First-principles data

Within r²SCAN0, CrOCl [Pmmn] is found to have an elastic constant C33 of 14.2 GPa, an elastic constant C44 of 5.2 GPa and an elastic constant C66 of 66.5 GPa. rock-salt RbBr [Fm-3m] was studied in PBE, where its lattice constant a equals 7.018 Å. When it is measured, a = 6.85 Å (rock-salt, 298 K). Within r2SCAN, LiBaB9O15 [R-3c] is found to have a formation energy of -2.70 eV per atom. Within PBE0, Na2Zn3(SeO3)4 [C2/c, #15] is found to have a calculated band gap of 6.07 eV. Within revTPSS, manganese metasilicate clinopyroxene is found to have a bulk modulus of 85 GPa. Measurements on MnSiO3 (P21/c) find a bulk modulus of 102 GPa (clinopyroxene P21/c). Within vdW-DF2, α-K2Hg3Sn2S8 is found to have a volume of 30.6 Å³ per atom. As measured, K2Hg3Sn2S8 (Aea2) has a volume of 27.20 Å³/atom (293 K, diffraction). orthorhombic europium trifluoride was studied in rVV10, where its spin moment of Eu equals 5.90 μB. Dy4GaSbS9 [Aea2] was studied in optB86b-vdW, where its lattice constant a equals 13.450 Å, its lattice constant b equals 13.737 Å and its lattice constant c equals 13.964 Å. Experiment gives it a = 13.476, b = 13.81, c = 14.011 Å (293 K, diffraction, on the paper's own axes). orthorhombic chromium monoboride was studied in revTPSS, where its lattice constant a equals 2.898 Å, its lattice constant b equals 7.785 Å and its lattice constant c equals 2.897 Å. In the lab, it shows a = 2.96, b = 7.81, c = 2.94 Å (diffraction, on the paper's own axes). zinc-blende cadmium sulphide was studied in BLYP, where its bulk modulus equals 46 GPa. Measurements on CdS (P63mc) find a bulk modulus of 60.7 GPa. geikielite (magnesium metatitanate) was studied in PET-OMat (a learned potential that was trained on PBE), at its own relaxed structure and not DFT's, where its volume equals 10.6 Å³ per atom. When it is measured, the volume is 10.25 Å³/atom (diffraction). o-LuFeO3 was studied in vdW-DF3-opt2, where its volume equals 10.9 Å³ per atom. When it is measured, the volume is 10.94 Å³/atom (diffraction).